Calculated properties

crystal, space group, functional, atomic volume [Å3/atom], measured
Nb, "Im-3m, #229", RPBE, 18, volume 18.07 Å³/atom (diffraction)